First-principles data

## SnSi₃O₈ (P2/m), +1.5% uniaxial deformation along [001]
PBEsol results
ε_s: 11.9

## wurtzite zinc selenide (P6₃mc), biaxially strained by +1% in the (0001) plane
PBEsol results
remark: doubtful
ε_s: 10.2
experiment: unstrained ZnSe (cubic): static permittivity 9.12 (same clamped and unclamped)

## In₂GaAlN₄ (I-4), biaxially strained by +1.5% in the (001) plane
PBEsol results
remark: doubtful
ε_s: 12.1

## alpha-gallium nitride, 9 GPa
PBE results
ε_s: 10.1
experiment: GaN (2H, P63mc) at ambient pressure: static permittivity 9.9

## half-Heusler HfPtGe (F-43m)
LDA results
ε_s: 20.1

## InGaAlP₃ (Imm2)
PBEsol results
ε_s: 12.5

## cubic aluminum nitride (F-43m), biaxially strained by +0.8% in the (001) plane
PBEsol results
ε_s: 8.6
experiment: AlN (F-43m): static permittivity 8.07 (film, from the ellipsometric dielectric function)

## AlNO4 (I-4)
PBEsol results
ε_s: 5.2

## ZrSn₃C₄ (P-43m), +1.5% uniaxial deformation along [001]
r2SCAN results
ε_s: 15.2

## HfSiC₂ (R3m), +0.5% uniaxial deformation along [1-100]
PBE results
ε_s: 16.7

## GaAlP₂ (P-4m2)
PBE results
ε_s: 11.7

## SrBiSbO₆ (P312), 10 GPa
PBEsol results
ε_s: 10.3